First-principles data

Rb3HoO3 in C2/m was studied in r2SCAN, where its volume equals 23.7 Å³ per atom.

Within HSE06, CdTiO3 in R3c is found to have a calculated least direct gap of 4.11 eV and a calculated band gap with spin-orbit coupling of 4.10 eV. Experimentally, CdTiO3 (phase not stated) has a band gap of 2.8 eV. Experimentally, CdTiO3 (Pnma) has a band gap of 2.8 eV (powder, diffuse reflectance).

Mn3V2O8 in P4332 was studied in HSE06, where its volume equals 11.9 Å³ per atom. As measured, Mn3V2O8 (Cmce) has a volume of 11.99 Å³/atom (diffraction).

Within r2SCAN, Ga4SnGeS2 in I-4 is found to have a net moment of 0.00 μB per atom.

The (103) surface of CuAl3PN5 in P-421m was studied in r2SCAN+rVV10, where its ionization potential equals 4.43 eV.

Ta2PtSe7(100) surface in C2/m was studied in r2SCAN+rVV10, where its surface energy equals 0.19 J/m².

Within r2SCAN, sinhalite (MgAlBO4) is found to have a shear modulus of 122 GPa and a Young's modulus of 299 GPa.

Within r2SCAN+rVV10, Ca2LaBi2OSe5 in P3m1 is found to have an energy of formation of -1.65 eV per atom.

Within HSE06, Y6Mg3O2N2Se6F2 in P-1 is found to have a calculated least direct gap of 3.54 eV.

Within HSEsol, Ca4TiN4 in P-43m is found to have a calculated band gap of 2.56 eV.

Within a learned potential, on slabs that it relaxed and DFT didn't, OsZn2 in P63/mmc (face: (0 0 1)) is found to have a mean surface energy of the equilibrium shape, from slabs that a learned potential relaxed and DFT didn't of 1.35 J/m², a share of the equilibrium shape on its main form of face, from slabs that a learned potential relaxed and DFT didn't of 46 %, a flatness of the equilibrium shape, from slabs that a learned potential relaxed and DFT didn't of 1.45, an elongation of the equilibrium shape, from slabs that a learned potential relaxed and DFT didn't of 1, a sphericity of the equilibrium shape, from slabs that a learned potential relaxed and DFT didn't of 0.89 and a share of the equilibrium shape on {001}, from slabs that a learned potential relaxed and DFT didn't of 36 %.

Ca3TeSeS in Imm2 was studied in r2SCAN+rVV10, where its net moment equals 0.00 μB per atom.

MgIr2PtGe2(103) surface in Pnma was studied in r2SCAN (remark: perhaps lowered by a distortion), where its surface energy equals 1.33 J/m².

Within r2SCAN+rVV10, β′-As2Te3(001) surface in P21/m is found to have a surface energy of 0.17 J/m².

Ag2TeCl6 in R-3 was studied in r2SCAN+rVV10, where its volume equals 24.9 Å³ per atom.

Within r2SCAN, Fe2(TeO3)3 in P63/m is found to have an overpotential of oxygen evolution of 0.75 V, a free energy of the step from OH to O of 1.51 eV, a free energy of adsorbed OH of 1.98 eV and a distance from 1.6 eV of the free energy of the step from OH to O of 0.09 eV.